First-principles data

According to r²SCAN+rVV10, a surface Si atom (bonded to 4 O, and to C of the adsorbate; 1.6 Å below the adsorbate-free surface's top heavy atom) beside intact adsorbed CH2 on silanol-terminated SiO₂ (α-cristobalite, (101) face) with 4.9 single ≡Si–OH sites per nm² (adsorbed at a surface density of 0.61 × 10¹⁴ per cm²) (remark: at best metastable, as a reacted form is lower) has a shortest Si–O bond length of 1.67 Å, a maximum Si–O bond length of 1.73 Å and a bond length between surface Si and adsorbate C of 2.01 Å.
At the r2SCAN level, T2-molybdenum borosilicide shows a length of lattice vector a of 6.022 Å and a c-axis lattice parameter of 11.092 Å. Measurements on it find a = 6.01, c = 11.049 Å (diffraction).
At the HSE06 level, an O vacancy (charge +1; the missing O was bonded to 2 In and 2 Ga; nearest metals Ga at 1.9 Å, In at 2.0 Å, In at 2.6 Å, Ga at 2.7 Å and Zn at 3.0 Å) in amorphous In-Ga-Zn-O (In:Ga:Zn = 2:3:1) (remark: not checked against measurements; a learned potential made the glass) shows an E_q − ½(E_(q−1) + E_(q+1)) (> 0: charge state q never stable) of 1.67 eV.
At the r²SCAN + Landauer transport level, the Cu-doped (21-31) twin boundary in hcp Ru (substituted for Ru, areal solute concentration 3.21 atoms/nm²) (remark: this method missed its lab check on pure metals' clean boundaries; may not be converged) shows a segregation-induced change in GB specific resistance of 0.067 fΩ m², a RA product of 0.834 fΩ m², a mean electron reflectance of 55.8 % and a specific Landauer conductance (per unit area) of 0.6690 ×10¹⁵ S/m².
At the CCSD(T)//ωB97X-D3(BJ) level, gaseous AlHCl2 (name: dichlorohydridoaluminium) shows a vertical IE of 12.02 eV and an AIE of 11.17 eV.
According to HSE06, the S-Ni pair (S_Si–Niᵢ) in c-silicon (total magnetization (μB): 1 for q = +1, 0 for q = 0, metastable minimum for q = +1) (remark: it has rearranged away from the named sites) has an offset ΔQ of the potential energy curve minima for charge states +1 and 0 of 2.77 amu^½ Å and a maximum atomic displacement between charge states +1 and 0 of 0.26 Å.
According to r²SCAN+rVV10, an As atom (bonded to 3 N) of gaseous tris(dimethylamino)arsine (As(NMe2)3) (one molecule in free space) has a shortest As–N bond length of 1.85 Å and a maximum As–N bond length of 1.88 Å.
At the rev-vdW-DF2 level, the surface reaction Al(CH₃)Br_ads → Al(CH₃)_ads + Br_ads on single-crystal W(110) (remark: this method puts whole depositions too far uphill; a bond is so stretched that an adsorbate may be little more than its pieces) shows a Δ_rE for separately adsorbed species of -0.34 eV.
At the r²SCAN on HSE06 geometries level, Fe at the Al position (Fe_Al) in sapphire (alumina) (charge -1, spin 2, about C1 symmetry, nucleus: O with 3 Al at 1.80 to 1.91 Å and 1 Fe at 2.01 Å, 2.01 Å from the atom with the most spin) (remark: in a test radical the isotropic part was over 25% off the all-electron value) shows a ¹⁷O hyperfine coupling (A_xx + A_yy + A_zz)/3 of -10.7 MHz and an anisotropic part b of the ¹⁷O hyperfine interaction (A∥ = a_iso + 2b) of -2.19 MHz.
At the rev-vdW-DF2 level, an ordered monolayer of the amine C10H6F17N (R-NH2 → RNH2*, R = 1H,1H,2H,2H-perfluorodecyl) on unfunctionalized Cu₂O(111) (coverage 3.23 molecules nm⁻², 1 per surface cell) (remark: this kind of calculation missed its lab check; such tilts were far too large; a non-stoichiometric surface may be more stable; includes a rearrangement of the surface) shows a cant angle of the chains from the surface normal of 38 deg.
According to HSE06, C on O's site next to Si on Hf's site in monoclinic HfO2 (P21/c) (charge +1, spin 1/2, on the O site with 4 Hf at a mean 2.20 Å, about C1 symmetry, nucleus: O with 3 Hf at 2.06 to 2.16 Å, 2.85 Å from the atom with the most spin) (remark: this charge is never the stable one) has a p-orbital spin population in the atom's PAW sphere of 0.006 electrons.
At the transition-state theory on r²SCAN+rVV10 level, trimethylindium adsorbed on bare TiN(100) (1.16 nm² cell, gas at 10 Pa) (remark: not checked against measurements) shows a log10 of the fractional coverage of physisorbed or chemisorbed intact molecules in equilibrium with the gas at 250 °C, not counting reactions of -0.6.